Simulation summary

CdPbSe₂ (Pnma) was studied in a Pourbaix diagram (r2SCAN+rVV10, with tabulated energies of ions and oxides), where its max. ΔG_pbx (pH 13, −0.7 to 0.7 V) equals 0.66 eV atom⁻¹.